crystal & symmetry & system & functional & mean atomic volume [Å³/atom] & experiment \\
\hline
cubic MgHf$_{2}$Ir & Fm$\bar{3}$m, #225 & - & r2SCAN+SOC & 18.5 & - \\
tetragonal Ga$_{2}$At$_{3}$ & I4$_{1}$/amd, #141 & biaxial ε$_{∥}$ = +1.5%, (110) plane & r2SCAN & 38.5 & - \\
hexagonal zirconium dialuminide & P6/mmm, #191 & - & PET-MAD-S 1.6 (machine-learned potential) & 18.0 & - \\
Mg3CdO4 & Cmmm & - & revTPSS & 10.5 & - \\
trigonal ordered ZnS$_{0.25}$Te$_{0.75}$ & P3m1, #156 & - & r2SCAN & 26.3 & - \\
Hf2N2Se & P-3m1 & - & PET-OMat-S (machine-learned potential) & 15.1 & - \\
Zr2PtS6 & P-3m1 & +3% uniaxial strain along [1-100] & rVV10 & 22.1 & - \\
cubic pyrochlore calcium pyrotantalate & - & under uniaxial strain of -1.5% in the [111] direction & PET-OMat-S (machine-learned potential) & 13.2 & unstrained Ca2Ta2O7 (Fd-3m): volume = 12.67 Å³/atom (diffraction) \\
trigonal Ga$_{3}$P$_{2}$As & P3m1, #156 & - & GFN1-xTB (tight binding) & 23.0 & - \\
monoclinic sodium hydrosulfide & P2$_{1}$/m, #11 & - & LDA & 15.7 & - \\
Mg6Ir2Rh & P-3m1 & - & SCAN & 16.0 & - \\
tetragonal MgSn$_{2}$GeO$_{4}$ & I4mm, #107 & - & optB88-vdW & 17.0 & - \\